According to r2SCAN+SOC, Mn3Sn (Pm-3m, no. 221) (remark: not the ground state) has a net moment of 2.82 μB/atom.
At the DFT-PBEsol level, KWOsO6 (P312, no. 149) (remark: doubtful: two programs disagree under PBEsol) shows a net moment of 0.33 μB/atom.
At the PBEsol+SOC level, MnAg9Au2 (P4/mmm) shows a net moment of 0.34 μB/atom.
According to TASK, LiFeHfZrO6 (R3, no. 146) has a net moment of 0.50 μB/atom.
At the DFT-PBEsol level, Co6Ga2Al (C2/m, no. 12) shows a net moment of 0.83 μB/atom.
According to SCAN, TaZr3Co4 (Pmmm, no. 47) has a net moment of 0.61 μB/atom.
At the LDA (VWN) level, NiW (Pm-3m, no. 221) (on the lattice of NiMn) shows a net moment of 0.00 μB/atom.
According to rVV10, C26H12Br4FeO2S12 (C2/c, no. 15) (+2% biaxial strain in the (001) plane) has a net moment of 0.09 μB/atom.
At the DFT (r2SCAN) level, Zr2FeAl3 (P6_3/mmc, no. 194) (remark: not the ground state; doubtful) shows a net moment of 0.24 μB/atom.
According to BLYP, Rb2MnBr4 (Fmmm, no. 69) has a net moment of 0.00 μB/atom.
According to DFT-PBEsol, ScCo2 (Fd-3m, no. 227) has a net moment of 0.47 μB/atom.
According to MS-B86bl, Zn2Fe3Ge (R-3m, no. 166) (spins up-up-down) has a net moment of 0.50 μB/atom.
At the DFT (r2SCAN) level, U2NBiS2 (P-4m2, no. 115) shows a net moment of 0.94 μB/atom.
Experiment gives HfCo2Sn (Fm-3m) a saturation moment per atom of 0.5025 μB (polycrystal, SQUID magnetometry). According to DFT (LDA), Heusler HfCo2Sn (Fm-3m) has a net moment of 0.29 μB/atom.
At the DFT (r2SCAN) level, Sr2RuAlO6 (Fm-3m, no. 225) (+2% biaxial strain in the (001) plane) (remark: not the ground state) shows a net moment of 0.30 μB/atom.
According to HSE12, a 2D slab of PuCl3 has a net moment of 1.25 μB/atom.
At the r2SCAN+rVV10 level, HfVSe2Te2 (P3m1, no. 156) (at 1.5 GPa) shows a net moment of 0.21 μB/atom.
At the MS0 level, Fe3Ni (P6_3/mmc, no. 194) (at 8 GPa) shows a net moment of 2.08 μB/atom.
According to hybrid DFT (HSE06), Fe5Al2Si (Fmmm, no. 69) has a net moment of 0.00 μB/atom.
At the LDA+SOC level, MnCu3 (Pm-3m, no. 221) (remark: not the ground state) shows a net moment of 0.94 μB/atom.
Measurements on CoCr0.25Ga0.75 (alloy) find a saturation moment per atom of 0.35 μB (0 K, quenched, bulk magnetic measurements). At the WC level, CrCo4Ga3 (P4/mmm) shows a net moment of 0.44 μB/atom.
At the DFT-PBEsol level, MnGe2 (I4/mmm, no. 139) shows a net moment of 0.33 μB/atom.
In experiments on Mn3Ge (D0_22, I4/mmm), the saturation moment per atom is 0.23 μB (298 K, composition Mn3.4Ge). According to DFT (LDA), cubic Heusler Mn3Ge has a net moment of 0.33 μB/atom.
According to DFT-PBEsol, Co3CuIn2 (P3m1) (at 4.5 GPa) has a net moment of 0.75 μB/atom.
According to DFT (r2SCAN), Fe4Pt6CoNi (P4/mmm) (at 2 GPa) has a net moment of 1.48 μB/atom.
At the MS-PBEl level, Ti2FePd9 (P4/mmm) shows a net moment of 0.38 μB/atom.
At the DFT-PBEsol level, MnSe (P6_3/mmc, no. 194) (spins parallel) shows a net moment of 1.91 μB/atom.
According to N12, Ru3Co2Si5 (R-3m) has a net moment of 0.18 μB/atom.
According to DFT (r2SCAN), VMo5ZrN7 (R3m, no. 160) (remark: doubtful) has a net moment of 0.06 μB/atom.
According to DFT-PBEsol, VCo5Cu2 (I4/mmm, no. 139) (remark: doubtful) has a net moment of 0.58 μB/atom.
According to DFT (LDA), 2H-VTe2 (on the lattice of TaTe2) has a net moment of 0.25 μB/atom.
According to hybrid DFT (HSE06), BaKNiF6 (P312) has a net moment of 0.11 μB/atom.